Computed values

Formula	Symmetry	Case	measured	Functional	Remark	Result
Zr4Ni4GeSi3	Pm	on the lattice of Ti4Ni4GeSi3	-	PBEsol	-	DOS within ~0.4 eV of EF 0.425 states/eV per atom
Cs2PbSnBr6	P4/mmm	+1.2% biaxial strain in the (110) plane	-	PBE	-	relative change in the (110) interplanar spacing -1.098 %
Sn6As3I2Cl	C2/m, no. 12	-	-	PBE	-	a 7.487 Å; b lattice parameter 12.99 Å; cell length c 7.943 Å; volumetric mass density 5.559 g/cm³; mean nearest-neighbour (NN) spacing 3.026 Å; angle β between the conventional lattice vectors a and c 108.4 deg
CaSeO4	Cmcm, no. 63	-	CaSeO4 (tetragonal, I41/a): density = 3.93 g/cm³	r²SCAN	-	volumetric mass density 3.635 g/cm³; mean nearest-neighbour (NN) spacing 1.759 Å; a 7.232 Å; b lattice parameter 6.425 Å; cell length c 7.197 Å; mean Se-site bond distance (CN = 4) 1.643 Å
Pt2Si	I4/mmm, no. 139	-	formation enthalpy = -190 kJ/mol (298.15 K, calorimetry)	PBEsol	-	formation enthalpy -0.8 eV/atom
Ag2VNbO6	Fm-3m, no. 225	-	-	PBEsol	-	harmonic mean of the directional hole effective masses 1.558 m₀; G_VRH 74.19 GPa; polycrystalline Young's modulus (Hill) 199.4 GPa; elastic stiffness coefficient c11 345.2 GPa; elastic stiffness coefficient c12 146.4 GPa
ordered W0.75Mo0.25SSe	P3m1, no. 156	-	-	PET-OMat-S+D3(BJ) (machine-learned potential)	-	V/N 19 A^3/atom
Ta2NbMoCo8	P3m1, no. 156	+1.6% uniaxial deformation along [0001], cell otherwise fixed	-	PBE	-	DOS within ~0.4 eV of EF 1.509 states/eV per atom; spin polarisation near the Fermi level -13.04 %; largest local magnetic moment (spin contribution) 1.166 μ_B; ΔE vs. the undeformed cell 3.500 meV/atom; σ (uniaxial, tension positive) 5.786 GPa
Sn5Ge7	P3, no. 143	-	-	PBE	-	formation enthalpy 0.1 eV/atom
Ta4VC5	C2/m, no. 12	3 GPa	-	r²SCAN	-	d_max from V to its first coordination shell 2.191 Å; volume change -0.926 %
ZrSSe	-	sheet	-	PBE	-	electron affinity (EA) 5.2 eV
TiFe3Co2	Cmmm, no. 65	(010) in-plane biaxial strain of -1%	-	PBE	doubtful	a 3.964 Å; b lattice parameter 12.26 Å; cell length c 2.921 Å; volumetric mass density 7.793 g/cm³; mean nearest-neighbour (NN) spacing 2.459 Å; shortest Co nearest-neighbour distance 2.458 Å
Co6CuAl	P4/mmm, no. 123	-	-	PBEsol	-	DOS within ~0.2 eV of EF 1.364 states/eV per atom; spin polarisation near the Fermi level -78.81 %; largest local magnetic moment (spin contribution) 1.628 μ_B
TiN	-	ε_[001] = -2%, uniaxial	unstrained TiN (Fm-3m): volume = 9.49 Å³/atom (diffraction)	r²SCAN+D3(BJ)-ATM	-	V/N 9 A^3/atom
Bi2RuFeO6	R3, no. 146	ε_[0001] = -3%, uniaxial	-	PBE	-	calculated E_gap 0.0 eV
Ga6P5As	Pmm2	+1.6% biaxial strain in the (100) plane	-	PBEsol+D3(BJ)	-	V/N 21 A^3/atom
TiNbAlC	P-6m2	P-6m2 order with 0% unlike pairs	-	PBEsol	-	formation enthalpy -0.7 eV/atom
ordered CaCl0.4Br1.6	P4/n, no. 85	cell parameters taken from Sr5Cl2Br8	-	PBEsol	-	G_VRH 8.38 GPa; polycrystalline Young's modulus (Hill) 21.49 GPa; elastic stiffness coefficient c11 34.11 GPa; elastic stiffness coefficient c12 8.15 GPa; elastic stiffness coefficient c13 6.80 GPa
TaNb2AsO10	P-4, no. 81	-	-	PBEsol	-	calculated minimum direct energy gap 3.129 eV
2H-SiC	P63mc	-	SiC (phase not stated): Young's modulus = 450 GPa (approximate); SiC (α, P63mc): shear modulus = 197 GPa	PBE	-	G_VRH 185.0 GPa; polycrystalline Young's modulus (Hill) 430.6 GPa; elastic stiffness coefficient c11 494.1 GPa; elastic stiffness coefficient c12 101.1 GPa; elastic stiffness coefficient c13 49.24 GPa
ordered Si0.5Ge0.5	I-4m2, no. 119	-	-	PET-OMAD-S (machine-learned potential)	-	V/N 17 A^3/atom
Al3Ag	Pm-3m, no. 221	cell parameters taken from Pt3Ag	-	PBE	-	elastic stiffness coefficient c44 20.13 GPa; νH 0.371; vL (polycrystal) 5.414 km s⁻¹; polycrystalline transverse sound velocity 2.454 km s⁻¹; Debye temperature from elastic constants 326.8 K
In2GaAlS5O	Cm, no. 8	ε_[010] = -3.6%, uniaxial	-	r²SCAN	-	d_max from S to its first coordination shell 2.815 Å; mean lateral strain ε_lat 0.847 %
ordered Sn0.25Si0.75	C2/m, no. 12	-	-	r²SCAN	-	a 13.31 Å; b lattice parameter 4.035 Å; cell length c 7.034 Å; volumetric mass density 3.621 g/cm³; mean nearest-neighbour (NN) spacing 2.405 Å; angle β between the conventional lattice vectors a and c 99.75 deg